DFT results

Crystal  Symmetry  System  measured  Theory  V/N [Å3/atom]
Hg3Cd  P63/mmc  -  -  r²SCAN  25.4
Ga5AlP6  R3  -  -  PET-OMat-S (machine-learned potential)  20.9
Ta2ZrCN2  Cm  -  -  SevenNet-l3i5 (machine-learned potential)  12.6
SiGe  Imm2  -  -  GFN1-xTB (tight binding)  23.1
Ba4ZrO6  R-3c  -  -  SevenNet-l3i5 (machine-learned potential)  19.1
B4N3P  Imm2  -  -  PET-OMat-S+D3(BJ) (machine-learned potential)  10.6
TiAl5  C2/m  -  -  MACE-MPA-0 (machine-learned potential)  16.0
A-type praseodymium(III) oxide  -  [1-100] axis strained uniaxially by -1.5%  unstrained Pr2O3 (P321): volume 15.40 Å³/atom (diffraction)  PBE  15.3